DFT results

At the DFT-LDA level, a 2D slab of BiSbSe3 (No. 160) (number of layers: 2) (remark: doubtful) shows an ionization potential of 5.60 eV.
At the PBE+D3(BJ) level, a 2D slab of ordered W0.5Mo0.5S2 (No. 8) (1L) shows an ionization potential of 5.81 eV.
According to GGA-PBEsol, a (110) slab of AlP (ca. 12 Å thick, outermost phosphorus exchanged for nitrogen) has an ionization potential of 4.83 eV.
At the DFT-LDA level, the (100) surface plane of ordered Mg0.5Cd0.5F2 (No. 65) (7.0 Å thin film) shows an ionization potential of 8.66 eV.
According to rev-vdW-DF2, a 2D slab of GeBi2Te4 (No. 160) (1L) (remark: doubtful) has an ionization potential of 5.42 eV.
According to GGA-PBEsol, the (11-20) surface plane of YScAlN3 (No. 156) (7.9 Å thin film) has an ionization potential of 3.17 eV.
According to HSE06@PBE, the (100) surface of PbSn3O8 (Cmmm) (10.2 Å film) has an ionization potential of 8.44 eV.
At the PBE+D3(BJ) level, a 2D slab of Ga3Te2Se (No. 8) (number of layers: 2) shows an ionization potential of 5.03 eV.
At the DFT-LDA level, a 2D slab of Sb2Se2Te (No. 160) (number of layers: 3) (remark: doubtful) shows an ionization potential of 4.64 eV.
At the GGA-PBEsol level, the (100) surface plane of Rh2O3(II)-type In2O3 (4.0 Å thin film) shows an ionization potential of 6.09 eV. Experiment gives In2O3 (Ia-3) an ionisation energy of 8.15 eV.
According to rSCAN, the (100) surface plane of ZrO2 (No. 137) (9.0 Å thin film) has an ionization potential of 5.39 eV.
At the revTPSS level, a 2D slab of ordered ZrS0.5Se1.5 (No. 8) (number of layers: 3) (remark: doubtful) shows an ionization potential of 5.78 eV.
According to r2SCAN meta-GGA, the (110) surface plane of cubic ZnS (9.5 Å thin film) has an ionization potential of 6.29 eV. Experimentally, it has an ionisation energy of 7.5 eV ((110) face, photoemission).
According to GGA-PBE, a 2D slab of rhombohedral WS2 (1L) has an ionization potential of 5.57 eV. In the lab, WS2 (R3m) shows an ionisation energy of 5.74 eV (film, 1 layer).
According to GGA-PBEsol, a 2D slab of Sb2S3 (-0.5% in-plane biaxial strain) has an ionization potential of 5.77 eV.
At the HSE06 hybrid DFT level, a (010) slab of ordered Sn0.5Si0.5O2 (film thickness ca. 9 Å, Miller indices {100} in the underlying tetragonal lattice, S substitution at the outermost O positions) shows an ionization potential of 5.99 eV.
At the r2SCAN+rVV10 level, a 2D slab of ordered Mo0.5W0.5Te2 (No. 12) (number of layers: 4) shows an ionization potential of 4.92 eV.
According to GGA-PBEsol, the (11-20) surface plane of Y2ScAlO6 (No. 148) (8.2 Å thin film) has an ionization potential of 6.09 eV.
According to GGA-PBEsol, the (010) surface plane of ordered In0.6Al0.2Ga0.2P (No. 8) (6.0 Å thin film) has an ionization potential of 5.37 eV.
At the SCAN level, the (11-20) surface plane of Mg2AsI (No. 156) (8.2 Å thin film) shows an ionization potential of 5.07 eV.
At the HSE06@PBE level, the (11-20) surface plane of CuPt-ordered In0.5Al0.5P (No. 160) (6.1 Å thin film) shows an ionization potential of 5.88 eV.
At the DFT-LDA level, a (10-10) slab of CdSe (roughly 11 angstroms thick) shows an ionization potential of 5.79 eV.
At the DFT-LDA level, a 2D slab of As2Si3O9 (No. 176) (number of layers: 2) shows an ionization potential of 6.57 eV.
At the r2SCAN meta-GGA level, the (100) surface plane of TiO2(B) (No. 12) (5.8 Å thin film) shows an ionization potential of 8.26 eV. Measurements on TiO2 (phase not stated) find an ionisation energy of 7.3 eV.
At the RPBE+D3 level, the (110) surface plane of Nowotny–Juza LiZnN (7.0 Å thin film) shows an ionization potential of 2.70 eV.
According to r2SCAN meta-GGA, the (10-10) surface plane of wurtzite MgS (No. 186) (13.9 Å thin film) has an ionization potential of 6.59 eV.
According to GGA-PBEsol, the (110) surface of HfZrO4 (I41/a) (5.4 Å film) has an ionization potential of 5.31 eV.
According to GGA-PBEsol, the (11-20) surface plane of Ge2SiC (No. 156) (7.0 Å thin film) has an ionization potential of 4.57 eV.
According to r2SCAN meta-GGA, the (110) surface of LiInO2 (I41/amd) (7.7 Å film) has an ionization potential of 5.40 eV.
According to PBE+D3, the (010) surface of MgZnO2 (Cm) (8.2 Å film) has an ionization potential of 5.76 eV.
According to r2SCAN meta-GGA, the (111) surface of cubic K2PtBr6 (Fm-3m) (11.5 Å film) has an ionization potential of 6.54 eV.
At the PBEsol+D3(BJ) level, the (11-20) surface plane of ordered Mg0.2Zn0.8S (No. 160) (3.8 Å thin film) shows an ionization potential of 6.12 eV.